| compound | space group | case | method | remark | result | measured |
|---|---|---|---|---|---|---|
| MgPt4Ga | I4/mmm | - | r2SCAN | - | B_0 199 GPa | - |
| CaAu3Al7 | R-3c, #167 | - | r2SCAN | - | modulus of rigidity 49 GPa; modulus of elasticity 126 GPa | - |
| Y4GaSe8 | F-43m, #216 | - | r2SCAN+rVV10 | - | net magnetic moment μ 0.00 μB/atom | - |
| Y3TaN4 | C2/m | - | r2SCAN | - | B_0 206 GPa | - |
| fluorite-type PbF2 | - | - | r2SCAN | - | volume 17.3 Å³ per atom | volume 17.38 Å³/atom (diffraction) |
| Ta4Co6Rh5Ir | I-4m2, #119 | interstitial H atom | r2SCAN | - | E_bind (single H interstitial) 0.37 eV; volume occupied by a single inserted H atom 0.3 Å^3; ΔM_tot of the cell on adding one H atom -1.07 Bohr magnetons; decrease in total magnetic moment on adding one H atom 1.07 Bohr magnetons | - |
| Co4IrPd4 | P6_3/mmc, #194 | - | r2SCAN | - | ΔH_f 0.02 eV per atom | - |
| CsAgZn12Al2 | P321, #150 | - | r2SCAN+rVV10 | - | volume 18.4 Å³ per atom | - |
| CuGeAsTe | P-3m1, #164 | - | r2SCAN+rVV10 | - | modulus of rigidity 14 GPa; modulus of elasticity 38 GPa | - |
| Sr2PtO3 | Ama2, #40 | - | HSE06 | - | theoretical energy band gap 2.60 eV | - |
| Gd3Si6N11 | P4bm | - | HSE06 | - | theoretical energy band gap 4.15 eV | - |
| BaZnBe2O4 | P-62c, #190 | - | r2SCAN | - | ρ 4.88 g/cm3; formation energy ΔE_cp relative to the most competing phases 41 meV/atom; cohesion energy 5.37 eV per atom | - |
| Cu2NiAl(100) slab | Pmma, #51 | spin-unpolarized | r2SCAN | - | electron work function 4.87 eV | - |
| PdSb32O47 | P1, #1 | - | r2SCANh | - | ρ 5.70 g/cm3; formation energy ΔE_cp relative to the most competing phases 35 meV/atom | - |
| CdZr4N3 | P6_3/mmc, #194 | - | r2SCAN | - | net magnetic moment μ 0.00 μB/atom | - |
| Na3Ge5TaO14(11-21) slab | P321, #150 | - | r2SCAN | may be polar | surface energy σ 1.05 J m⁻² | - |